| Formula | Symmetry | Case | Theory | Remark | Result | experiment |
|---|---|---|---|---|---|---|
| rhombohedral WS₂ | - | ultrathin sheet, layer number N = 1 | DFT (LDA) | - | ionization potential 5.93 eV | WS2 (R3m): ionisation energy 5.74 eV (film, 1 layer) |
| AgInSn | P3m1, No. 156 | - | DFT-PBEsol | doubtful | density of states within about 0.2 eV of the Fermi level 0.359 states/eV per atom | - |
| Ta₃AlSi₂C₅ | Cm, No. 8 | - | revTPSS | - | calculated band gap 0.00 eV | - |
| (010) ordered Si₀.₅Ge₀.₅ surface | Amm2, No. 38 | H-terminated 9.9 Å slab | DFT-HSE06 | - | ionization potential 4.86 eV | - |
| CdZnSnO₄ | Pmma, No. 51 | bismuth-for-tin substitution (BiSn), 1 out of 4 | DFT-PBE | - | substitution energy 2.10 eV | - |
| InGaSSe | R3m | - | PET-MAD-S 1.6+D3(BJ) (machine-learned potential) | - | volume 25.2 Å³ per atom | - |
| IrNiSi₂ | Pmn2₁, No. 31 | - | DFT-PBE | - | volume 13.5 Å³ per atom | - |
| ZnZrO₃ | R3c, No. 161 | - | SevenNet-l3i5+D3(BJ) (machine-learned potential) | - | lowest optical phonon at the zone centre (negative if imaginary) 80.77 cm⁻¹ | - |